Q: What does r2SCAN give for CsNa2BiSe4 (space group I-42m)?
A: The formation energy is -0.85 eV per atom.

Q: What does rVV10 give for CBrN (space group R3m) (lattice parameters set to CIN values)?
A: The elastic constant C33 is 38.58 GPa, the elastic constant C44 is 1.85 GPa and the Poisson's ratio (Hill average) is 0.166.

Q: What does r2SCAN give for ordered Sc0.6In0.2Ga0.2N (space group Imm2)?
A: The formation energy is -1.30 eV per atom.

Task: estimate the PET-OMAD-S+D3(BJ) (machine-learned potential) result for Ga4B3As7 (space group R3m) (+1% biaxial strain parallel to (0001)).
Answer: energy relative to the unstrained cell 1.958 meV/atom and mean in-plane stress, positive in tension 1.709 GPa

Q: What does MACE-MPA-0 (machine-learned potential) give for FeCo2Ni9 (space group P4/mmm) (under 4 GPa)?
A: The shear modulus (Hill average) is 113.1 GPa, the Young's modulus (Hill average) is 293.3 GPa, the elastic constant C11 is 340.0 GPa, the elastic constant C12 is 189.7 GPa, the elastic constant C13 is 190.7 GPa and the elastic constant C33 is 340.9 GPa.

Q: What does r2SCAN+D3(BJ) give for anti-rutile Ti2N (-2.4% biaxial strain parallel to (100))?
A: The volume is 11.8 Å³ per atom.
Experimentally, unstrained Ti2N (P42/mnm) has a volume of 12.37 Å³/atom (diffraction).

Q: What does GW (G₀W₀@r2SCAN) give for C16H22O8 (space group P-1) (under 3 GPa)?
A: The calculated smallest direct gap is 5.126 eV.

Q: What does rSCAN give for NaB6C (space group Amm2) (+1% biaxial strain parallel to (001))?
A: The calculated smallest direct gap is 1.709 eV.

Q: What does r2SCAN give for Zr6GeSb2 (space group P-62c)?
A: The volume is 22.1 Å³ per atom.

Q: What does LDA give for an atomically thin sheet of ordered SnSe0.5Te0.5?
A: The ionization energy is 4.13 eV.

Task: estimate the vdW-DF2 result for RbCrTeO6 (space group P312) (under 15 GPa).
Answer: magnetic moment 0.11 μB per atom

Task: estimate the PBEsol result for Co5Ir (space group P4/mmm) (-1% biaxial strain parallel to (001)).
Answer: magnetic moment 1.28 μB per atom

Task: estimate the PBEsol result for Be2IrZnO6 (space group R-3).
Answer: density of states within about 0.2 eV of the Fermi level 0.586 states/eV per atom, spin polarisation near the Fermi level -15.54 % and largest spin moment on one atom 0.558 μB

Q: What does HSE06 give for GdAlH6 (space group R-3m) (lattice parameters set to PrAlH6 values)?
A: The calculated band gap is 2.75 eV.

Q: What does HSE06@PBE give for MgPbSSe (space group R3m) (-2.4% uniaxial strain along [0001])?
A: The calculated band gap is 1.32 eV.

Q: What does PBEsol give for Cu3POSe3 (space group Cm) (remark: doubtful: the gap is so narrow that the bands may be inverted)?
A: The electron effective mass is 0.21 electron masses.